At the RPBE level, strontium gold silicide (SrAuSi3) [I4mm, no. 107] shows a lattice constant a of 4.483 Å and a lattice constant c of 10.065 Å. When it is measured, a = 4.409, c = 9.947 Å. At the HSEsol level, BiCu3S3 [P212121] shows a calculated least direct gap of 1.90 eV. As measured, BiCu3S3 (P212121) has a smallest direct gap of 1.18 eV (film, 80 K, optical absorption onset). According to vdW-DF3-opt2, face-centered cubic Ni has a spin moment of Ni of 0.68 μB. In experiments on Ni (Fm-3m), the ordered moment is 0.6 μB (for Ni, reduced to saturation at 0 K). According to r2SCAN-L, cubic NbC has a net moment of 0.0 μB/atom. At the CAM-B3LYP level, double perovskite Ba2MgWO6 (r²SCAN-relaxed geometry) shows a calculated band gap of 7.5 eV. At the r2SCAN-L level, B31 NiSi shows an energy of formation of -0.4 eV/atom. When it is measured, the formation enthalpy is -89.6 kJ/mol (298 K). According to evGW0, zinc-blende BeS [F-43m, no. 216] (r²SCAN-relaxed geometry) has a calculated band gap of 5.0 eV. Measurements on it find a band gap of 5.5 eV. At the revTPSS level, potassium copper thorium sulfide (K3Cu3Th2S7) [Cmcm, no. 63] shows an energy of formation of -1.3 eV/atom. According to BLYP, CrB-type ScSi [Cmcm, no. 63] has a lattice constant a of 4.053 Å, a lattice constant b of 10.002 Å and a lattice constant c of 3.712 Å. As measured, it has a = 3.988, b = 9.882, c = 3.659 Å (powder, experimental cell quoted from ICSD 42946, on the paper's own axes). At the r²SCAN level, 211 MAX phase Nb2AlC shows a cohesive energy of 6.61 eV per atom. At the vdW-DF3-opt2 level, BiCdO2Cl [P21/m] shows a lattice constant a of 6.089 Å, a lattice constant b of 4.184 Å, a lattice constant c of 7.576 Å and a cell angle β of 100.62 degrees. Experiment gives it a = 7.588, b = 4.14, c = 6.059 Å (293 K, powder X-ray diffraction, on the paper's own axes). According to optB86b-vdW, rock-salt LiI has a volume of 26 Å³/atom. When it is measured, the volume is 27.00 Å³/atom (diffraction).